C14H10O6U (C2/m): calculated and measured properties

Volume. Calculations give 10.54 Å³/atom with r2SCAN+rVV10. In the lab it is 11.34 Å³/atom (296 K, diffraction).